DFT results

Crystal, Space group, Theory, Result, measured
monoclinic Ca₈AuGa₂, C2/m, r²SCAN, R(450 nm) 55 %; R(550 nm) 53 %; R(633 nm) 56 %; R(650 nm) 57 %, -
rhombohedral MgSc₂SnO₆, R3, r²SCAN, conduction-band effective mass 0.61 m_0, -
triclinic C₈H₇NO₄S, P1̄, r²SCAN+rVV10, cell volume per atom 9.8 Å³ per atom, "volume 10.22 Å³/atom (150 K, diffraction)"
monoclinic K₄AuBr₂Cl, P2/m, r²SCAN+rVV10, electron effective mass m_e* along the b direction 0.32 m_0; m_e* (15° from [101̄]) 1.1 m_0; m_e* (15° from [101]) 3.4 m_0, -
orthorhombic SrCaMgSbAs, Cmc2₁, r²SCAN with spin–orbit coupling, spin-orbit-induced spin splitting in the valence band 74 meV; valence-band spin-splitting strength α_v 0.92 eV Å; conduction-band spin splitting 0.00 meV, -
monoclinic Y₂NiRh, P2₁/m, r²SCAN, mean Bader atomic volume of yttrium 16.3 Å^3; mean Bader atomic volume of nickel 22.3 Å^3; mean Bader atomic volume of rhodium 27.8 Å^3, -
monoclinic KHgF₂, Pm, r²SCAN, m_n* at 5° to the bc-plane normal 0.75 m_0; electron effective mass m_e* along the b direction 1.2 m_0; m_e* at 5° from c 2.2 m_0, -
tetragonal Fr₂HgF₄, I4/mmm, r²SCAN, mean Bader atomic volume of francium 39.9 Å^3; mean Bader atomic volume of mercury 17.5 Å^3; mean Bader atomic volume of fluorine 16.0 Å^3, -